* Fe2NiPd (Cmmm): BLYP volume per atom 13.3 A^3/atom
* monoclinic NiCu2Sn4 (C2/m, monoclinic): PET-OMat-S (machine-learned potential) bulk modulus K 79 GPa
* rhombohedral ordered BiAsS0.5Te2.5 (R3m, rhombohedral): rVV10 lowest Γ-point phonon frequency excluding acoustic modes (imaginary reported as negative) 17.49 cm^-1
* TaWS2Se2 (P3m1), +2% biaxial strain in the (0001) plane: r²SCAN+D3(BJ) average DOS within approximately ±0.2 eV of the Fermi level 0.432 states/eV per atom, elastic strain energy 12.43 meV per atom, half-trace of the in-plane stress tensor (compression negative) 4.844 GPa
* CuAu-ordered Ga0.5Al0.5As (P-4m2, tetragonal), 2 GPa: PBEsol lowest Γ-point phonon frequency excluding acoustic modes (imaginary reported as negative) 78.10 cm^-1, average κ_L at room temperature 37.21 W/m-K, κ_L (⊥ c, 300 K) 39.01 W/m-K, c-axis lattice thermal conductivity at room temperature 33.62 W/m-K, average lattice thermal conductivity of the isotopically pure crystal at room temperature 37.70 W/m-K; vs expt.: Ga0.5Al0.5As (alloy, F-43m) at ambient pressure: thermal conductivity = 11 W/(m K) (alloy)
* cubic TiAuAl (F-43m, cubic): PBEsol (remark: doubtful) mean high-frequency relative permittivity 25.17, polarization-averaged long-wavelength refractive index 5.017
* rhombohedral Cd3Zn4S7 (R3m, rhombohedral): GW (G0W0@r²SCAN) calculated E_gap 2.49 eV
* monoclinic SrZnAs (C2/m, monoclinic), in the unit cell of SrZnP: r2SCAN (remark: without LO-TO splitting) highest Γ-point phonon frequency 211 cm^-1
* tetragonal Zr5Zn (P4/mmm, tetragonal): MACE-MPA-0 (machine-learned potential) shear modulus (VRH average) 25.38 GPa, VRH Young's modulus 69.66 GPa, elastic constant C11 128.2 GPa, elastic constant C12 55.20 GPa, elastic constant C13 88.06 GPa, elastic constant C33 100.5 GPa
* rhombohedral HfSn2Se6 (R-3, rhombohedral), 2 GPa: r²SCAN+D3(BJ) cell parameter a 6.550 Å, cell length c 18.02 Å, crystallographic density D_x 6.619 g cm⁻³, mean distance to the closest neighbouring atom 2.685 Å, mean Se-site bond distance (CN = 3) 2.690 Å
* orthorhombic GaAl3N3As (Amm2, orthorhombic): PBEsol calculated E_gap 0.00 eV
* orthorhombic Ag2Si (Immm, orthorhombic): PBEsol (remark: without LO-TO splitting) highest Γ-point phonon frequency 172 cm^-1
* trigonal RbMoTeO6 (P312, trigonal): LDA+SOC average DOS within approximately ±0.2 eV of the Fermi level 0.207 states/eV per atom
* tetragonal Pb3HgSe4 (P4/mmm, tetragonal): r2SCAN volume per atom 28.1 A^3/atom
* monoclinic HfPtSe2Te2 (Pm, monoclinic): optB88-vdW volume per atom 27.0 A^3/atom
* rhombohedral Mg2Zn5STe6 (R3m, rhombohedral): r2SCAN lowest Γ-point phonon frequency excluding acoustic modes (imaginary reported as negative) 21.16 cm^-1
* SnO (Pmn21), +1% biaxial strain in the (001) plane: LDA (remark: doubtful: it relaxed to a cell whose proportions differ from the given one's by over 8%) elastic strain energy 0.622 meV per atom, half-trace of the in-plane stress tensor (compression negative) 0.643 GPa
* trigonal GaAlWO6 (P-31c, trigonal), in the unit cell of InAlWO6: BEEF-vdW calculated E_g^dir 2.170 eV
* tetragonal Zn4La (I4/mmm, tetragonal): MS1 volume per atom 18.7 A^3/atom; vs expt.: Zn4La (Cmcm): volume = 20.01 Å³/atom (296 K, diffraction)
* triclinic FeN4 (P-1, triclinic): PBEsol volume per atom 7.2 A^3/atom
* rhombohedral YLuO3 (R32, rhombohedral): HSE06 calculated E_gap 6.01 eV
* rhombohedral CdCN2 (R-3m, rhombohedral): PET-OMAD-S (machine-learned potential) volume per atom 13.1 A^3/atom; vs expt.: volume = 13.10 Å³/atom (diffraction)
* tetragonal HfNb2Au (P4/mmm, tetragonal): r2SCAN average DOS within approximately ±0.2 eV of the Fermi level 0.745 states/eV per atom
* trigonal WV2SiC4 (P3m1, trigonal): r2SCAN average DOS within approximately ±0.2 eV of the Fermi level 0.535 states/eV per atom
* trigonal VTa4TiC6 (P-3m1, trigonal): HSE06 average DOS within approximately ±0.4 eV of the Fermi level 0.289 states/eV per atom
* monoclinic Sc2Ti4O11 (C2/m, monoclinic): r2SCAN volume per atom 11.8 A^3/atom
* TiTa2Al2 (P4/mbm): MACE-MPA-0 (machine-learned potential) ΔH_f -0.17 eV atom⁻¹
* Sr6ZrO8 (Fm-3m), at 2 GPa: HSE06 calculated E_gap 5.41 eV
* tetragonal Ga2SSe2 (I4_1md, tetragonal): r²SCAN+D4 effective mass of electrons 0.24 m_0
* orthorhombic ordered Sr0.5Ca0.5HfO3 (Pmc2_1, orthorhombic): SevenNet-l3i5 (machine-learned potential) volume per atom 13.4 A^3/atom
* Ba4RhAsBrCl (P2/m): WC ΔH_f -1.50 eV atom⁻¹
* PdNiIn2 (Fm-3m): PBEsol elastic constant C44 58.11 GPa, Hill-averaged Poisson ratio 0.386, speed of sound (longitudinal, polycrystalline) 4.240 km s⁻¹, transverse acoustic velocity v_T in polycrystalline form 1.827 km s⁻¹, Debye temperature from elastic wave velocities 243.3 K